How well do first-principles methods describe RbAu(IO3)4 (C2)?

Volume. Calculations give 16.04 Å³/atom with PBEsol, 18.39 Å³/atom with MACE-MPA-0 (machine-learned potential), 15.83 Å³/atom with r²SCAN+rVV10, 17.39 Å³/atom with HSE06, 18.52 Å³/atom with PBE and 16.72 Å³/atom with r2SCAN. Measurements give 16.34 Å³/atom (293 K, diffraction).

Band gap. Calculations give 3.73 eV with HSE06, 2.22 eV with PBE, 2.29 eV with PBEsol, 2.64 eV with r²SCAN+rVV10, 2.30 eV with SOGGA, 2.10 eV with LDA, 4.37 eV with DD-r²SCANH with spin-orbit coupling, 10.08 eV with M06-HF, 2.64 eV with r2SCAN, 2.81 eV with LAK and 2.30 eV with PBEsol+D3(BJ). Experiment gives 2.5 eV.